First-principles data

[OFR2] Os₂YGeP (I4mm, No. 107) (remark: doubtful: it includes the strain energy of another functional's geometry): enthalpy of formation = -0.66 eV/atom
[r²SCAN] Os₂Y₂CGe₂ (C2/m, No. 12): enthalpy of formation = -0.71 eV/atom
[GGA-PBEsol] Lu₆P₂SbAs₃ (Cm, No. 8): enthalpy of formation = -1.41 eV/atom
[r²SCAN] Hg₄STe₃ (P3m1, No. 156): enthalpy of formation = -0.16 eV/atom
[LDA] K2NiF4-type dicalcium silicate: enthalpy of formation = -3.48 eV/atom; vs observed: Ca2SiO4 (β (larnite), P21/c): formation enthalpy -2255 kJ/mol (298.15 K)
[vdW-DF3-opt1] PbAgSeF (P4/nmm, No. 129): enthalpy of formation = -1.08 eV/atom
[TM] In₅BP₆ (C2/m, No. 12): enthalpy of formation = 0.15 eV/atom
[MACE-MPA-0 (machine-learned potential)] SnY₄Te₄ (C2/m, No. 12): enthalpy of formation = -1.31 eV/atom
[HSE06] MnRu₂ (P3̄m1, No. 164) (remark: not the ground state; doubtful: it includes the strain energy of another functional's geometry): enthalpy of formation = 0.30 eV/atom
[LDA] Ag₂Ir₂Ca₃SrN₂ (Pmma, No. 51) (remark: doubtful: it includes the strain energy of another functional's geometry): enthalpy of formation = -0.76 eV/atom
[mBEEF] Cu₂MnTeO₆ (R3, No. 146) (remark: doubtful: it includes the strain energy of another functional's geometry): enthalpy of formation = -1.11 eV/atom
[GGA-PBEsol] CuBaSeF (P4/nmm, No. 129): enthalpy of formation = -2.04 eV/atom
[GGA-PBEsol] B2 CuPd (Pm3̄m, No. 221): enthalpy of formation = -0.11 eV/atom; vs observed: formation enthalpy -25.3 kJ/mol
[r²SCAN] Cd4Sn2S3Se3 (Cm): enthalpy of formation = -0.59 eV/atom
[GGA-PBEsol] Al₂In₂PAs₃ (P3m1, No. 156): enthalpy of formation = -0.31 eV/atom
[rev-vdW-DF2] SnZrHfSe₆ (R3̄, No. 148), R-3 order with 0% unlike pairs: enthalpy of formation = -0.98 eV/atom